1. orthorhombic VIr: HSEsol spin magnetic moment of V 0.71 Bohr magnetons
2. trirutile-type MgTa2O6: r2SCAN+D3 static relative permittivity 30.5 [experimental value: static permittivity 30.5 (powder, microwave dielectric measurement)]
3. CdCr2Se4 spinel: r2SCAN+D4 net spin moment 0.86 Bohr magnetons per atom [experimental value: saturation moment per atom 0.8443 μB (single crystal, 4.5 K, dc saturation magnetization at 60 kOe)]
4. dimorphite (As4S3) (Pnma): r2SCAN+rVV10 isotropic shear modulus 6.11 GPa, isotropic modulus of elasticity E 15.5 GPa, Poisson's ratio of a randomly oriented polycrystal 0.270, elastic modulus C11 19.6 GPa, elastic modulus C12 8.1 GPa, elastic modulus C13 7.4 GPa
5. Bi4Si3O12 (I-43d): PBE0 calculated E_gap 6.11 eV [experimental value: optical gap 4.35 eV (single crystal, transmission cut-off wavelength)]
6. B1 LiCl: optB88-vdW lattice parameter a 5.105 angstrom [experimental value: a = 5.14 Å (rock-salt, 323 K, salt in PDMS foam, dry N2, partly dehydrated, in situ XRD)]
7. tetragonal spinel LiZnNbO4 (P4322): HSEsol formation energy -2.40 eV atom⁻¹
8. Rb2CuVS4 (Fddd): r2SCAN formation energy -1.22 eV atom⁻¹